Simulation summary

We ran PET-OMat-S (machine-learned potential) on Cd2MnS3 (P63mc) (+1% biaxial strain in the (11-20) plane) (remark: not the ground state; without LO-TO splitting) and found that its highest zone-center phonon frequency is 304 cm⁻¹. We ran PET-OMAD-S (machine-learned potential) on K$_{2}$AuP (Cmcm) and found that its volume is 27 Å³ per atom. When it is measured, the volume is 27.90 Å³/atom (diffraction). When W$_{2}$Co (I4/mcm) is calculated with DFT-HSE06, the lowest optical phonon at the zone centre (negative if imaginary) is -71.60 cm⁻¹. When Sn3GeO8 (Immm) is calculated with GAM (remark: doubtful: it includes the strain energy of another functional's geometry), the formation energy is -1.5 eV per atom.